Computed values

AuSi4 (Ccce, orthorhombic), at 5 GPa by GGA-PBEsol -> volume 15 Å3/atom
Hf8Al2C3N3 (P3m1, trigonal) by PET-OMat-S (machine-learned potential) -> lowest zone-centre optic mode frequency (negative when imaginary) 34.20 cm^-1
1T-TiSe2 (P-3m1), at 4.5 GPa by PBE+D3(BJ) -> DOS within ~0.2 eV of EF 0.317 states/eV per atom, mean carrier speed at the Fermi energy 4.729 10⁵ m/s
Si4Ge3Sn (Pm, monoclinic), +2% biaxial strain in (001), no Poisson relaxation by GGA-PBE (remark: doubtful: the gap is so narrow that the bands may be crossed or inverted) -> calculated Eg 0.1 eV
HfZrVN3 (P3m1, trigonal) by GGA-PBE (remark: doubtful) -> DOS within ~0.2 eV of EF 0.516 states/eV per atom
Zn6Te5O (P31m, trigonal) by mBJ -> harmonic average of the effective mass of holes over crystal directions 0.363 m_0
Co2NiCu (R3m, rhombohedral) by EAM (force field) -> Hill-averaged shear modulus GH 67.73 GPa, Hill-averaged Young's modulus 177.9 GPa, elastic tensor component C11 277.7 GPa, elastic tensor component C12 114.2 GPa, elastic tensor component C13 88.61 GPa, elastic tensor component C33 293.0 GPa
MgZn3Te4 (Cm, monoclinic) by PBE+D3(BJ) -> electron effective mass m* 0.10 m_0
TiSeTe, 2D form by PW91 (remark: doubtful) -> E_vac − EF 5.0 eV
Ca3SnSe4 (Pmmm) by GGA-PBEsol -> vt (polycrystal) 2.646 km s⁻¹, Debye temperature from elastic wave velocities 296.0 K
Ti (Im-3m) by GGA-PBEsol -> volume 17 Å3/atom; vs experimental value: volume = 17.68 Å³/atom (298 K, diffraction)
FeCo (R-3m, rhombohedral) by EAM (force field) -> volume 11 Å3/atom; vs experimental value: FeCo (Pm-3m): volume = 11.66 Å³/atom (diffraction)